First-principles data

We ran SCAN0 on C16H12N8O2 in P-1 and found that its calculated E_gap is 3.91 eV.

When FeMnPt3Ni in P4mm (external pressure of 4 GPa) is calculated with DFT (PBEsol) (remark: not the ground state), the calculated E_gap is 0.00 eV.

When Rh2NiAl4 in R-3m is calculated with r2SCAN meta-GGA, the calculated E_gap is 0.00 eV.

We ran GW (G0W0@HSE06) on ordered InTe0.5Se0.5 in P63mc and found that its calculated E_gap is 1.26 eV.

When Ag3GeS4 in Pmn21 is calculated with HSE06 hybrid DFT, the calculated E_gap is 0.00 eV.

When ordered Nb0.5Ta0.5CrC2 in R-3m is calculated with DFT (PBEsol), the calculated E_gap is 0.00 eV.

When WV3C2N2 in P-6m2 is calculated with HSE06 hybrid DFT, the calculated E_gap is 0.00 eV.

When SrFeBi2O6 in R3 (+3% strain applied along the [0001] axis) is calculated with B1WC (remark: doubtful: the step to a band edge, which was taken from another method's bands, may not hold here), the calculated E_gap is 0.51 eV.

We ran LDA (VWN) on 1T-NbS2 in P-3m1 (+2% strain applied along the [11-20] axis) and found that its calculated E_gap is 0.00 eV. As measured, unstrained NbS2 (2H, P63/mmc) has a band gap of 0 eV (a metal, no gap).

When ilmenite-type MgGeO3 is calculated with DFT-LDA, the calculated E_gap is 3.98 eV. When MgGeO3 (Pbca) is measured, the optical gap is 5.68 eV (polycrystal, 295 K, diffuse reflectance).

When AuAgPd2In in R3m (on the lattice of AuAgCu2In) is calculated with HSE06 hybrid DFT, the calculated E_gap is 0.00 eV.

When MnCu2Zn in P4/mmm (-1% isotropic strain within the (001) plane) is calculated with r2SCAN meta-GGA, the calculated E_gap is 0.00 eV.

We ran SOGGA11 on YIr2Ge2 in P4/nmm and found that its calculated E_gap is 0.00 eV.

We ran optB88-vdW on Ca3YPt4 in I4/mmm (-1.5% strain applied along the [001] axis) and found that its calculated E_gap is 0.00 eV.

When LuZrSi2 in Amm2 (on the lattice of YLuSi2) is calculated with HSEsol, the calculated E_gap is 0.00 eV.

We ran HSE06 hybrid DFT on V2Ni12Si7 in P-3 (at the lattice parameters of Hf2Ni12Si7) and found that its calculated E_gap is 0.00 eV.

We ran r2SCANh on ordered Mg0.25Cd0.25Zn0.5S in I-42m (+0.75% isotropic strain within the (001) plane) and found that its calculated E_gap is 3.18 eV.

When Pu2Rh2In in P4/mbm (under +1.5% shear between [110] and [001]) is calculated with HSE06 hybrid DFT, the calculated E_gap is 0.00 eV.

We ran GFN1-xTB (tight binding) on SiC in P3m1 (+1% isotropic strain within the (11-20) plane) and found that its calculated E_gap is 2.17 eV. When unstrained SiC (6H, P63mc) is measured, the band gap is 3.0 eV (300 K).

When ordered Hf0.5Zr0.5CoPtZn in P-4m2 is calculated with HSE06 hybrid DFT, the calculated E_gap is 0.00 eV.

We ran HISS on EuPt in P63/mmc and found that its calculated E_gap is 0.00 eV.

When K2PdHg2Cl8 in C2/m is calculated with r2SCANh, the calculated E_gap is 2.96 eV.

We ran HSE06 hybrid DFT on BaLa2MgS5 in I4/mcm (-2% strain applied along the [110] axis) and found that its calculated E_gap is 2.28 eV.

We ran DFT-LDA on ordered Rb0.5K0.5CuH2 in F-43m and found that its calculated E_gap is 2.30 eV.